Computed values

compound & symmetry & system & functional & remark & calculated band gap [eV] & expt. \\
\hline
(010) TaNbAsP surface & Pc, No. 7 & film 14.3 angstroms in thickness & r2SCAN meta-GGA & doubtful: the gap is so narrow that the bands may be crossed or inverted & 0.07 & - \\
(110) L10 NiCu surface & - & film 10.3 angstroms in thickness & DFT-LDA & - & 0.00 & - \\
Ta₃W₃C₅ & Cm, No. 8 & - & DFT (PBE) & - & 0.00 & - \\
(100) Hg₂ZnSeTe₂ surface & Imm2, No. 44 & film 4.4 angstroms in thickness & HSEsol & - & 2.01 & - \\
(001) alpha-germanium surface & - & 8.6 Å thick hydrogen-passivated film & HSE06 hybrid DFT & - & 1.82 & - \\
Sc3AlN4 & R-3m & (11-20) surface, 7.7 Å film & HSE06 hybrid DFT & - & 1.28 & - \\
Al₄As₃P & P4̄3m, No. 215 & - & DFT-LDA & - & 1.41 & - \\
(112̄0) Ru₂N surface & R3̄m, No. 166 & film 6.9 angstroms in thickness & DFT (PBE) & - & 0.00 & - \\
MgW & Cmmm & (100) surface, 8.4 Å film & DFT-LDA & - & 0.00 & - \\
MnNiAs & F-43m & (110) surface, 8.0 Å film & r2SCAN meta-GGA & - & 0.00 & - \\
(001) NiNbO₄ surface & P2/c, No. 13 & film 7.5 angstroms in thickness & HSE06 hybrid DFT & - & 1.74 & - \\
ZrSnS₄ & C2/m, No. 12 & - & DFT-LDA & - & 0.00 & - \\
Mo₃Co₃Sn₂Si₂ & Pm, No. 6 & - & r2SCAN+rVV10 & - & 0.00 & - \\
InGaSe₂ & P3̄m1, No. 164 & 2D slab, layer count 3 & PBE+D3(BJ) & - & 0.85 & - \\
hexagonal gallium monotelluride & - & - & PBE+D3(BJ) & doubtful: the gap is so narrow that the bands may be crossed or inverted & 0.02 & GaTe (P63/mmc): smallest direct gap = 1.45 eV (film, optical transmission) \\
In₅GaSe₆ & - & 2D slab & PBE0@PBE & - & 2.83 & - \\